Calculated properties

wurtzite CdTe in P63mc; GGA-PBEsol; calculated band-gap energy 0.68 eV; vs observed: CdTe (wurtzite, P63mc): band gap 1.53 eV (nanostructure, micro-photoluminescence)
AgCo in P3m1, -1.5% (0001) biaxial strain, out-of-plane dimension fixed; DFT-LDA; calculated band-gap energy 0.00 eV
HgCdS$_2$ in P-4m2, +6.75% shear deformation between [110] and [001]; r²SCAN; calculated band-gap energy 0.49 eV
GaCuCl$_4$ in P2/m; HSE; calculated band-gap energy 2.30 eV